DFT results

According to r²SCAN+rVV10, O6Sr3W [R-3] has a volume of 15.8 Å³ per atom.
At the DFT (r2SCAN) level, Cs2ZnOs(CN)6 [Fm-3m] shows a bulk modulus of 64 GPa.
According to r²SCAN+rVV10, the (0001) facet of kawazulite (Bi2SeTe2) has an ionization potential of 5.43 eV.
At the r²SCAN+rVV10 level, BiCsF6 [R-3] shows a shear modulus of 8 GPa and a Young's modulus of 21 GPa.
At the DFT (r2SCAN) level, BaSn3 [P6_3/mmc] shows a density of 6.34 g/cm³, an energy above competing phases of 28 meV/atom, a cohesive energy of 3.45 eV/atom and a states at Fermi level of 0.40 per eV per atom.
According to hybrid DFT (HSE06), Cu4S4Zr [I-42m] has a calculated least direct gap of 2.92 eV and a calculated band gap with spin-orbit coupling of 2.77 eV.
At the r²SCAN+U+rVV10 level, tetragonal MgO6Sr2Te shows a density of 5.71 g/cm³.
According to r²SCAN+rVV10, the Br3CaK(111) surface [Pnma] has a surface energy of 0.37 J/m².
According to DFT (r2SCAN), Ag2In2S5Zn [Cm] has a binding energy of a hydrogen-like donor of 22.2 meV, an orbital radius of a hydrogen-like donor of 33.3 Å and a static permittivity that screens a point charge of 9.7.
According to r²SCAN+rVV10, Ru5Sc4Ta [P4/mmm] has a shear modulus of 80 GPa and a Young's modulus of 208 GPa.
At the DFT (r2SCAN) level, the (0001) surface of Mg2Mn2Nb2O9 [P-3c1] shows an ionization potential of 4.32 eV.
In the lab, Ba2P2S6 (P21/c) shows a volume of 25.44 Å³/atom (diffraction). At the DFT (r2SCAN) level, Ba2P2S6 [P2_1/c] shows a volume of 26.4 Å³ per atom.
According to r²SCAN+rVV10, Be8Cd31TaTe40 [P1] has a volume of 31.6 Å³ per atom.
According to r²SCAN+U, I3LiMn [R-3] has a volume of 32.0 Å³ per atom.
At the r²SCAN+rVV10 level, B4HfNb [Immm] shows a net moment of 0.00 μB per atom.
At the DFT (r2SCAN) level, the (111) surface of SrB2S4 [P21/c] shows a surface energy of 0.35 J/m².